According to hybrid DFT (HSE06), silver thiophosphate [No. 31] has a calculated bandgap energy of 2.24 eV. As measured, it has a band gap of 2.43 eV (powder, diffuse reflectance).